Simulation summary

[HSE03] L12 Fe3Ga, (001) biaxial strain, ε = -1%: volume = 13.1 Å³ per atom [experiment: unstrained Fe3Ga (Pm-3m): volume 12.67 Å³/atom (diffraction)]
[DFT-LDA] Ba3SnTe4 (Pm-3m): volume = 38.5 Å³ per atom
[r2SCAN meta-GGA] In2GaNSb2 (P3m1), (11-20) biaxial strain, ε = -1.5%: volume = 25.6 Å³ per atom
[r2SCAN meta-GGA] CaPb4Se2S3 (C2/m): volume = 27.2 Å³ per atom
[MACE-MPA-0+D3(BJ) (machine-learned potential)] SiP (silicon phosphide) (P-3m1): volume = 20.1 Å³ per atom [experiment: SiP (Cmc21): volume 20.64 Å³/atom (293 K, diffraction)]
[AM05] Pd2Si3 (P6_3/mmc): volume = 15.5 Å³ per atom
[HSE06 hybrid DFT] Mn4C5 (I4/m): volume = 9.5 Å³ per atom
[PET-MAD-S 1.6 (machine-learned potential)] chalcopyrite zinc silicon arsenide (I-42d): volume = 21.5 Å³ per atom